Computed values

Formula; Symmetry; System; Method; Remark; Result; measured
Sn2AsS; R-3m; start: r²SCAN; G₀W₀@r2SCAN; -; "τe at 2 eV (G₀W₀) 13.2 fs; electron inelastic mean free path λ at 2 eV in the G0W0 approximation 11.0 nm; G0W0 quasiparticle lifetime of holes 2 eV below the Fermi level 6.8 fs; hot-hole inelastic mean free path λh at 2 eV from one-shot GW 4.9 nm; electron inelastic mean free path λ at 5 eV in the G0W0 approximation 2.2 nm"; -
Nb2RuB2; P4/mnc; -; isotropic Eliashberg theory in r2SCAN; -; superconducting critical temperature Tc from the isotropic Eliashberg equations 4.1 K; -
NiTeO3; Pnma; temperature: 300; HSE06 hybrid DFT; without scattering by spins; "largest principal value of the lattice thermal conductivity tensor at room temperature (HSE06, phonon BTE) 4.33 W/(m·K); average lattice thermal conductivity without isotope scattering at room temperature from the Boltzmann transport equation using HSE06 4.07 W/(m·K); BTE-calculated a-axis lattice thermal conductivity κL at room temperature at the HSE06 level 3.96 W/(m·K); κph,b (300 K, HSE06 BTE) 4.33 W/(m·K); lattice thermal cond. κ_latt ∥ c (T = 300 K, HSE06, Boltzmann eq.) 3.80 W/(m·K)"; -
15R-ZnS; R3m; temperature: 300; Boltzmann equation in the hybrid HSE06; -; "Tr(κph)/3 at room temperature at the HSE06 level 29.9 W/(m·K); LTC in the most thermally resistive direction at room temperature from the phonon Boltzmann equation at the HSE06 level 29.64 W/(m·K); ratio of κL along the most conductive direction to that along the least conductive at room temperature (Boltzmann transport, HSE06) 1.01; average phonon linewidth as a percentage of frequency at room temperature from a BTE calculation at the HSE06 level 1.91 %; relative coherence contribution to the lattice thermal conductivity at room temperature (BTE, HSE06) 0.65 %"; ZnS (F-43m): thermal conductivity 27 W/(m K) (300 K)
ReTcSe2S2; P-1; (01-1) surface; r2SCAN+rVV10; -; specific surface energy 0.6 J m⁻²; -
ScMg3B8; P6/mmm; -; a learned potential, quasi-harmonic to first order, on a structure that the potential relaxed and DFT didn't; -; "orientationally averaged coefficient of linear thermal expansion α at room temperature from a machine-learned interatomic potential 7.6 ppm/K; average coefficient of linear thermal expansion between 300 and 1000 K from a machine-learned interatomic potential 10.0 ppm/K; MLIP-predicted mode-averaged Gruneisen parameter at room temperature 1.29; αV KT (300 K, ML potential) 3.53 MPa/K; αa(300 K) from a machine-learned interatomic potential 5.5 ppm/K; coefficient of thermal expansion in the b direction at room temperature calculated with a machine learning interatomic potential 5.5 ppm/K"; -
Zn2SnON2; I-4m2; -; DD-r2SCANH with spin-orbit coupling; -; calculated band gap 1.6 eV; -
TiTa3CoOs3Sb4; R3m; -; r2SCAN meta-GGA; -; calculated band gap 0.7 eV; -
In6SnO7(OH)7; P1; compare: mixture; PBEsol against the same mixture relaxed again; -; ΔE vs. competing-phase mixture (PBEsol) 13 meV/atom; -
ScHf3C4; Pm-3m; -; r2SCAN meta-GGA; -; "ρph(300 K) along the best-conducting direction (r2SCAN) 8.04 uOhm cm; resistivity anisotropy ρ_max/ρ_min (r2SCAN) 1.00; phonon-limited resistivity at 77 K from the Ziman formula (r2SCAN) 0.53 uOhm cm; phonon-limited (1/ρ)(dρ/dT) at room temperature 0.509 % per K; τ_Drude (300 K, r2SCAN) 22.9 fs; r2SCAN plasma frequency 5.16 eV"; -
Tl2SrSb4Si4O20; Pc; (010) face; r2SCAN+rVV10; -; VBM depth below vacuum 7.3 eV; -
SnGeO4; I41/a; -; r2SCAN meta-GGA; -; "crystallographic density Dx 6.83 g/cc; signed distance to the hull of all other phases (positive above) 120 meV/atom; cohesive energy of the solid 4.81 eV atom⁻¹"; -
Cs4SiTe4; P-43n; (211) face; r2SCAN+rVV10; -; specific surface energy 0.3 J m⁻²; -
Tc3N; P-6m2; spin-orbit: if heavy; r2SCAN meta-GGA; -; "logarithmically averaged phonon energy ħω_log 28.3 meV; intrinsic London penetration depth from r²SCAN, with any correction for spin-orbit coupling 42 nm; ξ_clean (r²SCAN, incl. spin-orbit coupling correction, if any) 197 nm; relative spread of the superconducting gap over the Fermi surface (r2SCAN, with any SOC correction) 52 %; product λ⟨ω²⟩ of EPC constant and mean square phonon frequency in r2SCAN, with any SOC correction 629 meV²"; -
SnO; P31c; -; r2SCAN+rVV10; -; "crystallographic density Dx 6.34 g/cc; signed distance to the hull of all other phases (positive above) 129 meV/atom; cohesive energy of the solid 4.49 eV atom⁻¹"; "SnO (P4/nmm): cohesive energy 837.1 kJ/mol (standard enthalpy of atomisation at 298 K); SnO (tP4, P4/nmm): density 6.45 g/cm³"
KBiTe2; R-3m; temperature: 600, bands: hse06, carriers: holes, doping: 19; AMSET without the carriers' screening of phonons (r2SCAN's bands fitted to HSE06's, with spin-orbit coupling); -; "hole mobility at 600 K (AMSET) 3 cm² V⁻¹ s⁻¹; hole drift mobility along the second-best axis at T = 600 K from AMSET 4 cm² V⁻¹ s⁻¹; POP share of the total hole scattering rate at 600 K (pure crystal) 95 %; polar optical phonon scattering rate of holes in the pure crystal at 600 K 449.0 per ps; μh (p = 10¹⁹ cm⁻³, 600 K, AMSET) 2 cm² V⁻¹ s⁻¹; AMSET-predicted p-type electrical conductivity at a carrier density of 10¹⁹ cm⁻³ and T = 600 K 4 S/cm"; -